Computed values

Q: What does Slack's formula on r2SCAN's elastic constants give for BiY3O4Br4 (P4mm)?
A: The κL (Slack, 300 K) is 2.1 W/(m·K).

Task: estimate the Slack's formula on r2SCAN's elastic constants result for AlLiO2 (P6_3mc).
Answer: κL (Slack, 300 K) 4.9 W/(m·K)
Experimentally, AlLiO2 (P41212) has a thermal conductivity of 13.5 W/(m K) (300 K, experimental value quoted from Ortiz et al.).

Q: What does Slack's formula on r2SCAN's elastic constants give for AlLaSrO4 (I4mm)?
A: The κL (Slack, 300 K) is 20.8 W/(m·K).
In experiments on AlLaSrO4 (I4/mmm), the thermal conductivity is 6.1 W/(m K) (single crystal, Yb-doped laser crystal).

Q: What does Slack's formula on r2SCAN+rVV10's elastic constants give for ZnNaAs (P4/nmm)?
A: The κL (Slack, 300 K) is 5.0 W/(m·K).

Q: What does Slack's formula on r2SCAN's elastic constants give for CuYTe2 (P3m1)?
A: The κL (Slack, 300 K) is 5.1 W/(m·K).

Task: estimate the Slack's formula on r2SCAN+rVV10's elastic constants result for Rb2PtC2 (P-3m1).
Answer: κL (Slack, 300 K) 0.9 W/(m·K)

Task: estimate the Slack's formula on r2SCAN+rVV10's elastic constants result for SrP2O4F4 (C2/c).
Answer: κL (Slack, 300 K) 2.5 W/(m·K)

Q: What does Slack's formula on r2SCAN's elastic constants give for YAlWO6 (P312)?
A: The κL (Slack, 300 K) is 10.8 W/(m·K).

Task: estimate the Slack's formula on r2SCAN's elastic constants result for TcZn2O4 (Imm2).
Answer: κL (Slack, 300 K) 3.7 W/(m·K)

Task: estimate the Slack's formula on r2SCAN+rVV10's elastic constants result for SnAuLa (F-43m).
Answer: κL (Slack, 300 K) 5.3 W/(m·K)

Q: What does Slack's formula on r2SCAN's elastic constants give for Cu2EuNaF8 (I422)?
A: The κL (Slack, 300 K) is 2.5 W/(m·K).

Task: estimate the Slack's formula on r2SCAN's elastic constants result for TlSe-type InTlS2 (I4/mcm).
Answer: κL (Slack, 300 K) 0.9 W/(m·K)

Q: What does Slack's formula on r2SCAN's elastic constants give for chalcopyrite GaCuSe2?
A: The κL (Slack, 300 K) is 3.9 W/(m·K).

Q: What does Slack's formula on PBEsol's elastic constants give for AcLaF6 (P2_1/m)?
A: The κL (Slack, 300 K) is 2.3 W/(m·K).

Q: What does Slack's formula on r2SCAN's elastic constants give for SnRhTa (F-43m)?
A: The κL (Slack, 300 K) is 16.6 W/(m·K).

Q: What does Slack's formula on r2SCAN+rVV10's elastic constants give for CsICl2 (R-3m)?
A: The κL (Slack, 300 K) is 1.4 W/(m·K).